CaMnBiBr (space group Pmm2) was studied in r2SCAN meta-GGA (remark: not the ground state), where its net magnetization equals 1.2 μB per atom.

Cr3Si (space group Fm-3m) (biaxially strained by +1% in the (110) plane) was studied in MACE-MPA-0 (machine-learned potential), where its average volume per atom equals 11 A^3/atom. Measurements on unstrained Cr3Si (Pm-3n) find a volume of 11.81 Å³/atom (diffraction).

MnFePt (space group P3m1) was studied in SevenNet-0 (machine-learned potential) (remark: not the ground state), where its isotropic shear modulus μ (Hill approximation) equals 85.80 GPa, its Hill-averaged Young's modulus equals 231.0 GPa, its elastic constant C11 equals 534.5 GPa, its elastic constant C12 equals 350.0 GPa, its elastic constant C13 equals 48.76 GPa and its elastic constant C33 equals 409.5 GPa.

Within PET-OMat-S (machine-learned potential), Na4AgCl5 (space group Immm) (-1.5% uniaxial strain along [010], other dimensions held) is found to have an E_strain of 0.816 meV/atom and a tension-positive uniaxial stress of -0.790 GPa.

Within GGA-PBEsol, YScFe4 (space group F-43m) (under biaxial strain of -1.5% in the (001) plane, other dimensions fixed) is found to have a net magnetization of 0.9 μB per atom.

Cs3NiF6 (space group P-1) was studied in r2SCAN meta-GGA, where its net magnetization equals 0.3 μB per atom.

Within BLYP, LiZnPTe4 (space group I-4) is found to have a conduction-band effective mass of 0.70 mₑ.

PTaC2 (space group P3m1) was studied in r2SCAN+rVV10 (remark: doubtful: it includes the strain energy of another functional's geometry), where its formation energy per atom equals 0.4 eV/atom.